DFT-r2SCAN run on ZnPdAgMg (F-43m), fixed MgRhPdZn cell finished: electron-phonon coupling constant λ = 0.250, mean free path of electrons at 300 K = 20.50 nm
DFT-r2SCAN run on Pt2V (Cmcm) finished: electron-phonon coupling constant λ = 0.535, mean free path of electrons at 300 K = 3.373 nm
DFT-PBEsol run on GaCuY2 (Fm-3m) (remark: doubtful: two programs disagree under PBEsol) finished: electron-phonon coupling constant λ = 0.801
DFT-r2SCAN run on NbZr2C2 (C2/c), fixed Ta2NbC2 cell finished: electron-phonon coupling constant λ = 0.525, mean free path of electrons at 300 K = 4.777 nm
DFT-r2SCAN run on La2NiZnSi2 (Pmm2) finished: electron-phonon coupling constant λ = 0.570, mean free path of electrons at 300 K = 3.143 nm
DFT-PBEsol run on GaAlPdRu (Pmmm), fixed RuPdZnGa cell finished: electron-phonon coupling constant λ = 0.203, mean free path of electrons at 300 K = 27.39 nm
DFT-PBEsol run on AuPtCa2 (Amm2) finished: electron-phonon coupling constant λ = 0.148, mean free path of electrons at 300 K = 23.45 nm
DFT-r2SCAN run on Ca2AuAg (Fm-3m) finished: electron-phonon coupling constant λ = 0.382, mean free path of electrons at 300 K = 8.707 nm
DFT-r2SCAN run on TiTaC (Cm) finished: electron-phonon coupling constant λ = 0.623, mean free path of electrons at 300 K = 2.075 nm
DFT-PBEsol run on ScIr2In (Fm-3m) finished: electron-phonon coupling constant λ = 0.052, mean free path of electrons at 300 K = 63.77 nm
DFT-PBEsol run on NbW2CN2 (Imm2), fixed Ta2NbCN2 cell finished: electron-phonon coupling constant λ = 0.462, mean free path of electrons at 300 K = 5.372 nm
DFT-r2SCAN run on rammelsbergite (NiAs2) (Pnnm) finished: electron-phonon coupling constant λ = 0.228, mean free path of electrons at 300 K = 12.29 nm
DFT-PBEsol run on rock-salt zirconium(III) nitride (Fm-3m) finished: electron-phonon coupling constant λ = 0.689, mean free path of electrons at 300 K = 6.039 nm; vs experiment: electron–phonon coupling constant 0.6266 (by McMillan's formula)
DFT-r2SCAN run on Sn2AgNi5 (Amm2) finished: electron-phonon coupling constant λ = 0.190, mean free path of electrons at 300 K = 10.16 nm
DFT-r2SCAN run on RuZr2Si2 (Immm) finished: electron-phonon coupling constant λ = 0.408, mean free path of electrons at 300 K = 4.875 nm
DFT-r2SCAN run on Al2CuZr (Cmcm) finished: electron-phonon coupling constant λ = 0.621, mean free path of electrons at 300 K = 3.075 nm
DFT-PBEsol run on Mg2PtAg (Fm-3m) finished: electron-phonon coupling constant λ = 0.246, mean free path of electrons at 300 K = 21.92 nm
DFT-r2SCAN run on CaAg3Al2 (Cmmm) finished: electron-phonon coupling constant λ = 0.306, mean free path of electrons at 300 K = 13.50 nm
DFT-r2SCAN run on ScLuGe2 (Amm2) finished: electron-phonon coupling constant λ = 0.305, mean free path of electrons at 300 K = 8.032 nm
DFT-PBEsol run on Cu3Ni (Pmm2), on the lattice of Cu3Al finished: electron-phonon coupling constant λ = 0.125, mean free path of electrons at 300 K = 21.45 nm
DFT-r2SCAN run on ZnNiLu2 (Fm-3m) (remark: doubtful: two programs disagree under PBEsol) finished: electron-phonon coupling constant λ = 0.361
DFT-r2SCAN run on Ta3Ir2NiZnAl2 (Amm2) (remark: doubtful) finished: electron-phonon coupling constant λ = 0.770
DFT-r2SCAN run on Zr3Au (Pm-3n), on the lattice of Ti3Au finished: electron-phonon coupling constant λ = 0.566, mean free path of electrons at 300 K = 4.128 nm
DFT-r2SCAN run on MoZrTa2P4 (Pmm2), fixed Ta2NbMoP4 cell (remark: doubtful) finished: electron-phonon coupling constant λ = 0.112, mean free path of electrons at 300 K = 16.85 nm